GGA-PBE predicts that ordered Sc0.25Al0.75N in Pm-3m (at a pressure of 8 GPa) has a static dielectric constant κ of 31.9. Experiment gives Sc0.25Al0.75N (alloy, wurtzite, P63mc) a static permittivity of 22 (film, along c, 300 K, capacitance-voltage).
HSE06@PBE predicts that HfZrSnS6 in P3m1 (-2% biaxial strain in the (0001) plane) has a computed E_g (direct) of 2.359 eV.
PET-OMAD-S (machine-learned potential) predicts that Nb4W2C3 in C2/m has a lowest q = 0 optical phonon frequency ν_opt (minus sign if imaginary) of 82.59 1/cm.
PET-OMat-S+D3(BJ) (machine-learned potential) predicts that ordered In0.25Ga0.75Te in P3m1 has a compression modulus of 28 GPa.
PBE0@PBE predicts that Cd3MgZn2O6 in P31m has a computed E_g (direct) of 2.474 eV.
PET-MAD-S 1.6 (machine-learned potential) predicts that alpha-Mg has a mean atomic volume of 22.8 Å³/atom. Experiment gives Mg (P63/mmc) a volume of 23.79 Å³/atom (diffraction).
rev-vdW-DF2 gives ordered Sn1.5Si0.5C in P3m1 (in the Ge3SiC2 lattice) a ⟨d_NN⟩ of 2.084 Å and a mean radius of the first coordination shell around the tin site of 2.155 Å.
vdW-DF-cx gives InPbTe in R-3m an electronic DOS in a window of about ±0.2 eV centered on the Fermi energy of 0.223 states/eV per atom.